1. PdHf (Pm-3m, cubic): SCAN mean atomic volume 17.6 Å³ per atom
2. Zn6K2O7 (P42/mnm, tetragonal): PBEsol effective mass of electrons 0.22 m_e
3. Hf2Ni3Si4 (Cmce), +3% biaxial strain in the (001) plane: PW91 calculated band gap Eg 0.00 eV
4. FeKF3 (P4/mmm, tetragonal): rSCAN net magnetic moment μ 0.00 μB per atom
5. GaIn2BN4 (Cm), at 6 GPa: PBE maximum first-shell bond length around nitrogen 2.119 angstrom, volumetric change -4.064 %
6. CrCsP2Se7 (C2, monoclinic), +0.5% uniaxial strain along [100]: PBE maximum first-shell bond length around chromium 2.561 angstrom, mean transverse normal strain -0.157 %
7. TiMoS4 (P-6m2), at 4 GPa: PBE+D3(BJ) a-axis length 3.180 angstrom, unit-cell edge length c 11.38 angstrom, crystallographic density Dx 4.533 g/cc, mean distance to the closest neighbouring atom 2.392 angstrom, minimum first-shell distance around Ti 2.386 angstrom, maximum first-shell bond length around titanium 2.386 angstrom
8. alpha-AlNaO2: SevenNet-l3i5 (machine-learned potential) B0 141 GPa
9. cubic Laves phase Pd2Ca: PBE (remark: without LO-TO splitting) highest phonon wavenumber at q = 0 (without LO–TO splitting) 239 cm⁻¹
10. L1₂-ordered AgPt3: PBEsol lowest zone-center optical phonon frequency (negative if imaginary) 125.1 cm⁻¹
11. PtSnNbS6 (Cm, monoclinic), -2.4% biaxial strain in the (010) plane: PBE+D3(BJ) mean atomic volume 19.1 Å³ per atom
12. beta-Si3N4 (P63/m), +1.6% biaxial strain in the (11-20) plane: HSE06@PBE calculated band gap Eg 5.46 eV [experiment: unstrained Si3N4 (amorphous): band gap 5.0 eV (stoichiometric)]
13. BiSnCuAu (P3m1, trigonal): LAK (remark: doubtful: it includes the strain energy of another functional's geometry) ΔHf 0.14 eV atom⁻¹
14. ordered W0.5Mo0.5Te2 (P-6m2, hexagonal): optB88-vdW (remark: doubtful: it includes the strain energy of another functional's geometry) ΔHf -0.05 eV atom⁻¹
15. PdK2C2 (P-3m1, trigonal), +1.2% uniaxial strain along [0001]: vdW-DF-cx elastic strain energy 2.785 meV per atom, σ_uniaxial (tensile > 0) 3.041 GPa
16. cubic double perovskite WZnSr2O6, at 2 GPa: PBE mean atomic volume 12.8 Å³ per atom [experiment: WZnSr2O6 (Fm-3m) at ambient pressure: volume 12.59 Å³/atom (diffraction)]